{"formula": "PbZnAc₂", "sg": "Fm3̄m", "xc": "DFT (LDA)", "V/N [A^3/atom]": 30.7}
{"formula": "ThSi", "sg": "Pnma", "xc": "DFT-PBEsol", "V/N [A^3/atom]": 23.5, "experiment": "volume = 24.08 Å³/atom (diffraction)"}
{"formula": "Co₆NbMo", "sg": "P4/mmm", "xc": "DFT-r2SCAN", "V/N [A^3/atom]": 11.4}
{"formula": "W₂Nb", "sg": "I4/mmm", "xc": "DFT-PBE", "V/N [A^3/atom]": 16.7}
{"formula": "layered α-lithium metaaluminate", "case": "-1.2% biaxial strain in the (0001) plane", "xc": "PET-MAD-S 1.6 (machine-learned potential)", "V/N [A^3/atom]": 7.8, "experiment": "unstrained LiAlO2 (P41212): volume = 10.43 Å³/atom (345 K, diffraction)"}
{"formula": "wurtzite BeO", "sg": "P63mc", "case": "+3% uniaxial strain along [11-20]", "xc": "Tersoff (force field)", "V/N [A^3/atom]": 7.6, "experiment": "unstrained BeO (P63mc): volume = 6.90 Å³/atom (diffraction)"}
{"formula": "Hf2TiSnO8", "sg": "Immm", "case": "-0.75% uniaxial strain along [010]", "xc": "DFT-PBEsol", "V/N [A^3/atom]": 11.8}
{"formula": "MnP-type CrP", "sg": "Pnma", "case": "-0.75% biaxial strain in the (001) plane", "xc": "DFT-PBEsol", "V/N [A^3/atom]": 11.6, "experiment": "unstrained CrP (Pnma): volume = 12.47 Å³/atom (diffraction)"}
{"formula": "VTi", "sg": "Cmmm", "xc": "SevenNet-l3i5 (machine-learned potential)", "V/N [A^3/atom]": 15.2}
{"formula": "WNb₂Ge₆", "sg": "C222", "xc": "RPBE", "V/N [A^3/atom]": 16.7}
{"formula": "rutile titania", "xc": "GFN1-xTB (tight binding)", "V/N [A^3/atom]": 9.3, "experiment": "volume = 10.41 Å³/atom (diffraction)"}
{"formula": "Sn2NF", "sg": "Pmn21", "case": "-3% uniaxial strain along [100]", "xc": "rev-vdW-DF2", "V/N [A^3/atom]": 18.5}